First-principles data

WC run on NaLiMn2Cl6 (R3) finished: largest spin moment on one atom = 4.360 μB
rVV10 run on LiOsCl6 (C2/m) finished: largest spin moment on one atom = 1.630 μB
DFT-HSE06 run on TiTaO4 (P2/c), (001) slab, film 5.0 angstroms in thickness finished: largest spin moment on one atom = 0.398 μB
r²SCAN+D3(BJ) run on VSnPtS6 (Cm), nanosheet, 2-layer slab finished: largest spin moment on one atom = 1.207 μB
DFT-r2SCAN run on wurtz-stannite Cu2MnSiS4 finished: largest spin moment on one atom = 4.320 μB [experimental value: ordered moment = 4.1 μB (for Mn, give or take 0.1, at 2 K, by neutron diffraction, on a powder)]
BEEF-vdW run on Fe-langasite Sr3Fe3Si2SbO14 (remark: not the ground state) finished: largest spin moment on one atom = 3.950 μB [experimental value: ordered moment = 4.31 μB (for Fe, 1.8 K, neutron powder diffraction)]
DFT-r2SCAN run on antifluorite Li6CoO4 finished: largest spin moment on one atom = 2.471 μB
HSEsol run on tetragonal GdNbO4, (001) slab, film 8.3 angstroms in thickness finished: largest spin moment on one atom = 6.937 μB
DFT-HSE06 run on NaGdSe2 (R-3m), (11-20) slab, film 8.3 angstroms in thickness finished: largest spin moment on one atom = 7.041 μB
r²SCAN+D3(BJ) run on HBiSe2O6 (Cmc21), substitutional germanium on the bismuth site, 1 out of 4 finished: largest spin moment on one atom = 0.193 μB
HISS run on TiVO4 (P21/m), (010) surface, 11.0 Å film finished: largest spin moment on one atom = 1.529 μB
BEEF-vdW run on Sr4MoAlO8 (Cmmm), neutral strontium vacancy defect (site 1 of 2), 28-atom simulation cell (remark: doubtful: differences from other cells or methods may come from unequal k-meshes, smearings or other settings) finished: largest spin moment on one atom = 0.000 μB
HSE12 run on FeGeO3 clinopyroxene (C2/c) finished: largest spin moment on one atom = 3.630 μB
DFT-PBEsol run on RbGeSbBr6 (P312), neutral lithium interstitial, 27-atom simulation cell (remark: doubtful: the cell's symmetry or starting geometry may have kept it from a lower structure) finished: largest spin moment on one atom = 0.367 μB
MVS run on AgCN4H4 (P-1), neutral hydrogen vacancy defect (site 3 of 4), 40-atom simulation cell (remark: doubtful: differences from other cells or methods may come from unequal k-meshes, smearings or other settings) finished: largest spin moment on one atom = 0.425 μB
HLE16 run on RbGeVCl6 (P312), (11-20) slab, film 13.0 angstroms in thickness finished: largest spin moment on one atom = 2.471 μB
DFT (LDA) run on YIr2O6 (P-31m), (11-20) slab, film 10.4 angstroms in thickness (remark: not the ground state; doubtful: the cells may differ in a second way, such as a distortion that only some of them made, so their differences needn't come from the stated change) finished: largest spin moment on one atom = 0.001 μB
HISS run on SrCuCo2F8 (Cmmm) finished: largest spin moment on one atom = 2.744 μB
DFT-r2SCAN run on MoTlOI4 (C2), nanosheet, 3-layer slab (remark: not the ground state) finished: largest spin moment on one atom = 0.477 μB
DFT-PBEsol run on UVC2 (Pnma), (100) surface, 8.3 Å film (remark: doubtful: differences from other cells or methods may come from unequal k-meshes, smearings or other settings) finished: largest spin moment on one atom = 1.285 μB
HISS run on KMnVF6 (P312), (11-20) slab, film 5.5 angstroms in thickness finished: largest spin moment on one atom = 4.230 μB
r²SCAN+rVV10 run on Sr2NiMoO6 (Fm-3m) finished: largest spin moment on one atom = 1.670 μB [experimental value: Sr2NiMoO6 (I4/m): ordered moment = 1.92 μB (for Ni, 2 K, neutron powder diffraction)]
vdW-DF2 run on melilite-type Ba2CoGe2O7 finished: largest spin moment on one atom = 2.530 μB [experimental value: ordered moment = 2.7 μB (melilite type, orthorhombic Cmm2 description, single crystal, for Co, 4 K, spherical neutron polarimetry)]
DD-r²SCANH run on NiCO5 (P1), neutral interstitial oxygen, 35-atom simulation cell finished: largest spin moment on one atom = 1.658 μB